## TiAl2Cl8 [C2/c], neutral Al vacancy, 44 atoms per supercell
r²SCAN+D3(BJ) results
average outward relaxation of the first-neighbor shell around the defect: 0.266 Å
maximum change in position of a host atom: 1.452 Å

## HfTe4 [P4/mcc], (110) facet, 18.4 Å thick
r2SCAN results
surface energy: 0.14 J m-2

## Rb3K2AgSb2 [R-3m], neutral Sb vacancy, 32 atoms per supercell
HSE03 results
theoretical largest spacing between adjacent energy levels near the Fermi level: 0.903 eV
net μ_spin per cell: 1 μB
largest atomic spin magnetic moment: 0.040 μB

## In8P2SnAs5 [P2], middle dopant–dopant configuration
r2SCAN results
defect–defect interaction energy (negative if attractive): -0.094 eV

## Pt2Au [I4/mmm]
EAM (force field) results
mean atomic volume: 16.4 Å^3/atom

## Ru2NiCuAl4 [Pmmm]
PET-OMat-S (machine-learned potential) results
mean atomic volume: 13.1 Å^3/atom

## RuPt2NiAl4 [I4/mmm], Au substituting for Ni, 1 in every 4 substituted
r2SCAN results
substitution energy E_sub: 0.86 eV

## Li3UO4 [I4/mmm], (100) facet, 4.4 Å thick
HSE06 results
ionization potential (IP): 4.38 eV

## ScVFe2 [P4/mmm], (110) facet, 6.2 Å thick
PBEsol results
remark: doubtful
surface energy: 2.29 J m-2

## Hf3NbAl2C2 [P3m1]
HISS results
theoretical band gap: 0.00 eV

## MnFeBr4 [R-3m], S substituting for Br (next to 3 Mn), 1 in every 16 substituted
r2SCAN results
remark: doubtful: it includes the strain energy of another functional's geometry
substitution energy E_sub: 1.19 eV

## CaLa2CSn [P2/m], Ga substituting for Sn, 1 in every 6 substituted
HSE06 results
density of electronic states g(E) within roughly 0.4 eV on either side of the Fermi level: 0.360 states/eV per atom

## CoPtF6 [R-3], (10-10) facet, 7.2 Å thick
r2SCAN results
largest atomic spin magnetic moment: 2.946 μB

## La6CoRhC8 [P-1]
r2SCAN results
ΔH_f: -0.43 eV per atom

## Cs2MgSnTe4 [I-42m], (100) surface, 13.6 Å film
TASK results
ionization potential (IP): 5.58 eV

## RbCrF6 [R-3], (11-20) facet, 11.3 Å thick
PBEsol results
mean distance to the closest neighbouring atom: 1.907 Å
film thickness (nucleus to nucleus): 10.32 Å
shortest interatomic distance: 1.748 Å

## Ge2TeS3 [C2]
HSE06 results
m_e*: 0.84 m_e

## Hf2TaAu [P4/mmm], neutral Ta-on-Hf antisite, 32-atom cell, from the pure elements
PBEsol results
remark: doubtful: it relaxed to a cell whose proportions differ from the given one's by over 8%
formation enthalpy: 0.43 eV

## FeCoNi3 [Cmcm], (010) surface, 17.3 Å film
PBEsol results
net magnetization: 1.27 μ_B/atom

## Ca2AsI [R-3m], (11-20) surface, 8.7 Å film
r²SCAN+rVV10 results
EA: 2.29 eV

## GaAs [P4_2/mnm], (100) facet, 10.4 Å thick
HSEsol results
theoretical band gap: 1.59 eV
observed: bulk GaAs (phase not stated): band gap 1.42 eV (298 K, direct, intrinsic)

## chalcopyrite CuInS2 [I-42d], Fe substituting for In, 1 in every 8 substituted
HSE06 results
theoretical largest spacing between adjacent energy levels near the Fermi level: 1.243 eV
theoretical ε(lowest unoccupied) − ε(highest occupied): 1.243 eV
net μ_spin per cell: 5 μB
largest atomic spin magnetic moment: 3.872 μB
observed: undoped CuInS2 (chalcopyrite, I-42d): band gap 1.55 eV (single crystal, optical absorption)

## Sc3IrO [Cmcm]
PBEsol results
density of electronic states g(E) within roughly 0.4 eV on either side of the Fermi level: 0.764 states/eV per atom

## LaPd2Al4Si [P4/nmm], Cu substituting for Si, 1 in every 4 substituted
PET-OMAD-S (machine-learned potential) results
substitution energy E_sub: 1.05 eV

## VWAl [P3m1], (11-20) facet, 6.5 Å thick
r2SCAN results
work function φ: 4.66 eV

## Tl3TiOF5 [P1], Sb substituting for Ti, 1 in every 4 substituted
SevenNet-0 (machine-learned potential) results
substitution energy E_sub: 5.84 eV

## layered perovskite Sr2RuO4 [I4/mmm], N substituting for O (next to 1 Ru), 1 in 20
LDA results
remark: doubtful: it includes the strain energy of another functional's geometry
substitution energy E_sub: 4.04 eV

## Pd6AuIn5 [Immm], (001) facet, 6.8 Å thick
r2SCAN results
work function φ: 4.49 eV

## PdAu4Ag3 [I4/mmm], (100) facet, 10.1 Å thick
r²SCAN+SOC results
density of electronic states g(E) within roughly 0.2 eV on either side of the Fermi level: 0.258 states/eV per atom

## Hf3Ti3Ge2Si [P-62m], (10-10) surface, 6.0 Å film
HSE06 results
remark: doubtful: it includes the strain energy of another functional's geometry
surface energy: 2.44 J m-2

## CaAuAl [Pnma], neutral Ca vacancy, 24-atom host supercell, chemical potentials taken from the elemental phases
r²SCAN+SOC results
remark: doubtful: it includes the strain energy of another functional's geometry
formation enthalpy: 2.56 eV

## InGa7Te3Se5 [P3m1], neutral Te on the Se site (site 1 of 5), 48 atoms per supercell
N12-SX results
theoretical largest spacing between adjacent energy levels near the Fermi level: 1.038 eV
theoretical ε(lowest unoccupied) − ε(highest occupied): 1.038 eV